[DFT-PBEsol] Ni3Cd3Te4 [Pm, #6], (010) plane strained biaxially by -2.4%, remaining dimensions unchanged: density of states within about 0.2 eV of the Fermi level = 0.460 states/eV per atom, energy relative to the unstrained cell = 8.848 meV/atom, mean in-plane stress, positive in tension = -2.906 GPa
[DFT-PBE] Ni3Al4 [R-3m, #166], sheared by +4.5% between the [0001] and [1-100] axes: density of states within about 0.2 eV of the Fermi level = 0.569 states/eV per atom
[DFT-PBEsol] Hf4CrCN4 [R3m]: density of states within about 0.2 eV of the Fermi level = 0.253 states/eV per atom, spin polarisation near the Fermi level = -12.68 %, largest spin moment on one atom = 2.061 μB
[DFT (LDA)] MoVS2Se2 [P3m1], +2.4% biaxial strain in the (0001) plane (remark: doubtful: the average over energy may be far from the value at the Fermi level itself, and can even change the other way): density of states within about 0.2 eV of the Fermi level = 0.488 states/eV per atom, spin polarisation near the Fermi level = -24.26 %
[DFT (r2SCAN)] HgZnGaSb2 [P2/m, #10], at 8 GPa: density of states within about 0.2 eV of the Fermi level = 0.369 states/eV per atom
[DFT-PBE] NbTiSiGe [Pm]: density of states within about 0.2 eV of the Fermi level = 0.553 states/eV per atom
[LDA (VWN)] SmPd2Ga2 [I4/mmm, #139], (110) plane strained biaxially by +2%, remaining dimensions unchanged: density of states within about 0.2 eV of the Fermi level = 2.429 states/eV per atom, spin polarisation near the Fermi level = 78.58 %, largest spin moment on one atom = 5.612 μB
[DFT-PBE] TaMo2CN2 [P-6m2], on the lattice of TaNb2CN2: density of states within about 0.2 eV of the Fermi level = 0.326 states/eV per atom
[DFT-PBE] CdGeAs4P2 [P-6m2, #187]: density of states within about 0.2 eV of the Fermi level = 0.370 states/eV per atom
[SCAN] ordered Hf0.5Zr0.5N [Pmmn, #59], (001) biaxial strain, ε = -2%: density of states within about 0.2 eV of the Fermi level = 0.231 states/eV per atom
[DFT-PBE] AgCu2Al2 [R3m, #160]: density of states within about 0.2 eV of the Fermi level = 0.294 states/eV per atom, Drude plasma energy (mean over directions) = 7.093 eV, Drude plasma energy (in the basal plane) = 7.127 eV, Drude plasma energy (along c) = 7.025 eV, resistivity times mean free path, ρλ (mean over directions) = 9.929 10⁻¹⁶ Ω m², resistivity times mean free path, ρλ (in the basal plane) = 9.319 10⁻¹⁶ Ω m²
[AM05] NbWCo4 [F-43m, #216], +3% uniaxial strain parallel to [001]: density of states within about 0.2 eV of the Fermi level = 1.713 states/eV per atom
[PBEsol+D3] AlBAs2 [P-6m2, #187] (remark: doubtful): density of states within about 0.2 eV of the Fermi level = 0.053 states/eV per atom
[DFT-PBEsol] Ti [P6/mmm, #191], at 2 GPa (remark: doubtful: the average over energy may be far from the value at the Fermi level itself, and can even change the other way): density of states within about 0.2 eV of the Fermi level = 0.962 states/eV per atom
[WC] Ti2CdPb [Pmmm, #47], (001) biaxial strain, ε = -0.75%: density of states within about 0.2 eV of the Fermi level = 0.829 states/eV per atom, mean Fermi velocity = 3.095 10⁵ m/s, energy relative to the unstrained cell = 1.347 meV/atom, mean in-plane stress, positive in tension = -1.585 GPa
[DFT-PBEsol] Sr2TiRuO6 [I4/m], on the lattice of Sr2ZrRuO6: density of states within about 0.2 eV of the Fermi level = 0.653 states/eV per atom, largest spin moment on one atom = 0.000 μB, spin polarisation near the Fermi level = -82.85 %
[LAK] InGaNAs [R3m, #160], sheared by +3% between the [0001] and [1-100] axes (remark: doubtful: the k-mesh, or the interpolation on it, may be too coarse): density of states within about 0.2 eV of the Fermi level = 0.069 states/eV per atom
[DFT (r2SCAN)] Zn3P2 [Pn-3m, #224]: density of states within about 0.2 eV of the Fermi level = 0.085 states/eV per atom
[DFT-PBE] Co3Mn [Pm-3m, #221] (remark: doubtful): density of states within about 0.2 eV of the Fermi level = 2.049 states/eV per atom, mean Fermi velocity = 2.074 10⁵ m/s
[DFT-PBE] Ti2NbN3 [I4/mmm, #139], (001) biaxial strain, ε = -1.2%: density of states within about 0.2 eV of the Fermi level = 0.414 states/eV per atom
[DFT-PBEsol] InGa2PBi2 [I-4m2, #119], +2% uniaxial strain parallel to [100]: density of states within about 0.2 eV of the Fermi level = 0.157 states/eV per atom, energy relative to the unstrained cell = 1.446 meV/atom, uniaxial stress, positive in tension = 0.878 GPa
[DFT-PBEsol] Fe2CoGa [Fm-3m]: density of states within about 0.2 eV of the Fermi level = 1.157 states/eV per atom, mean Fermi velocity = 2.535 10⁵ m/s, spin polarisation near the Fermi level = -56.60 %, largest spin moment on one atom = 2.004 μB
[DFT-PBE] MgAgC2 [P-6m2], at 6 GPa: density of states within about 0.2 eV of the Fermi level = 0.280 states/eV per atom, mean Fermi velocity = 8.040 10⁵ m/s
[DFT-PBE] TiTaSi4 [F222, #22], uniaxial ε_[100] = -2.4%, ε⊥ = 0: density of states within about 0.2 eV of the Fermi level = 0.275 states/eV per atom, energy relative to the unstrained cell = 10.27 meV/atom, uniaxial stress, positive in tension = -9.488 GPa
[DFT-PBEsol] tetrataenite (NiFe), (100) biaxial strain, ε = -1.5%: density of states within about 0.2 eV of the Fermi level = 0.640 states/eV per atom, mean Fermi velocity = 4.514 10⁵ m/s, spin polarisation near the Fermi level = -27.79 %, largest spin moment on one atom = 2.497 μB, energy relative to the unstrained cell = 7.798 meV/atom, mean in-plane stress, positive in tension = -7.464 GPa [experimental value: unstrained NiFe (alloy, Fm-3m): ordered moment = 2.6 μB (for Fe, neutron diffuse scattering)]
[WC] Fe4Co3Ni [Cmmm, #65]: density of states within about 0.2 eV of the Fermi level = 1.029 states/eV per atom, spin polarisation near the Fermi level = -69.79 %, largest spin moment on one atom = 2.769 μB
[DFT (r2SCAN)] Ti4NbN5 [R-3m, #166], +1.6% uniaxial strain parallel to [0001]: density of states within about 0.2 eV of the Fermi level = 0.420 states/eV per atom, energy relative to the unstrained cell = 2.735 meV/atom, uniaxial stress, positive in tension = 6.031 GPa
[DFT (LDA)] Sr2In2AlPb [P3m1, #156]: density of states within about 0.2 eV of the Fermi level = 0.460 states/eV per atom
[LDA (VWN)] rock-salt YAs [Fm-3m]: density of states within about 0.2 eV of the Fermi level = 0.117 states/eV per atom, Drude plasma energy (mean over directions) = 2.530 eV, resistivity times mean free path, ρλ (mean over directions) = 55.65 10⁻¹⁶ Ω m²
[DFT-PBEsol] α-NiS [P63/mmc, #194], (0001) biaxial strain, ε = +1.2%: density of states within about 0.2 eV of the Fermi level = 0.634 states/eV per atom, mean Fermi velocity = 3.648 10⁵ m/s, energy relative to the unstrained cell = 2.720 meV/atom, mean in-plane stress, positive in tension = 2.979 GPa
[r2SCAN+rVV10] ordered Co2Hf0.5Zr0.5Si2 [P4/mmm, #123], +2.4% uniaxial strain parallel to [110]: density of states within about 0.2 eV of the Fermi level = 0.515 states/eV per atom
[DFT-PBEsol] Ca4SnAs [I4mm, #107]: density of states within about 0.2 eV of the Fermi level = 0.893 states/eV per atom